Simulation summary

| crystal | space group | case | functional | remark | result | observed |
|---|---|---|---|---|---|---|
| CoPS | Pca21 | - | PET-OMat-S (machine-learned potential) | without LO-TO splitting | highest optical phonon frequency at Γ 453 cm^-1 | - |
| cubic WAg | Pm-3m, cubic | at 3 GPa | MACE-MPA-0 (machine-learned potential) | without LO-TO splitting | highest optical phonon frequency at Γ 157 cm^-1 | - |
| C7H7ClO4 | P-1 | - | LDA | doubtful | directionally averaged hole effective mass (harmonic mean) 4.950 m_0 | - |
| hexagonal IrGe | P6<sub>3</sub>/mmc, hexagonal | - | vdW-DF-cx | doubtful: it includes the strain energy of another functional's geometry | formation energy -0.15 eV/atom | IrGe (Pnma): formation enthalpy = -66.2 kJ/mol (by direct synthesis calorimetry) |